r2SCAN meta-GGA gives Rh2SbTe6 (P-31m) a volume per atom of 27.3 Å^3/atom.
DFT (PBEsol) gives TiWFe3Be (P63mc) a K_0 of 233 GPa.
r2SCAN meta-GGA gives Zr2SiN4 (P63/mmc) a ΔE_f of -1.50 eV/atom.
r2SCAN meta-GGA gives the (310) face of Y5ThCo3C6 (Imm2) a specific surface energy of 1.16 J/m2.
r2SCAN+rVV10 gives BC2N (P-6m2) a ΔE_f of -0.70 eV/atom.
r2SCAN+rVV10 predicts that molybdenum trisulfide (MoS3) (Cm) has a ΔE_f of -0.71 eV/atom. Experiment gives MoS3 (phase not stated) a formation enthalpy of -257.3 kJ/mol (298 K).
r2SCAN+U+rVV10 gives Fe(OH)3·H2O (R3) a volume per atom of 7.9 Å^3/atom.
r2SCAN meta-GGA predicts that FePdPtCr2Te4 (P3m1) (remark: the magnetic order is undecided) has a maximum magnetic moment on an individual atom of 3.33 Bohr magnetons, a net magnetization of 0.15 T, an absolute value of the spin polarization at E_F of 45 % and a ferromagnetic stabilization energy relative to the lowest competing magnetic order of -198 meV per magnetic atom.
r2SCAN meta-GGA gives Ba4CoS5 (P21/m) a mass per unit volume of 4.37 g cm⁻³, an energy above the lowest-energy combination of other phases of 26 meV atom⁻¹ and an E_coh per atom of 4.78 eV/atom.
r2SCAN+U predicts that cuprous ferrite (CuFeO2) (P41212) has a maximum magnetic moment on an individual atom of 3.70 Bohr magnetons, a net magnetization of 0.00 T and a ferromagnetic stabilization energy relative to the lowest competing magnetic order of -232 meV per magnetic atom. As measured, CuFeO2 (delafossite, rhombohedral, R-3m) has a saturation moment per atom of 1.25 μB (powder, in a saturating field, 8 K, pulsed-field magnetization). As measured, CuFeO2 (R-3m) has an ordered moment of 4.4 μB (for Fe, by neutron diffraction).
r2SCAN+rVV10 predicts that VPt2Sb3 (P1) has a mass per unit volume of 10.74 g cm⁻³, an energy above the lowest-energy combination of other phases of 114 meV atom⁻¹, an E_coh per atom of 4.68 eV/atom and a N(E_F) of 0.27 per eV per atom.
r2SCAN meta-GGA predicts that TcFe2B (Cmcm) has a ΔE_f of -0.18 eV/atom.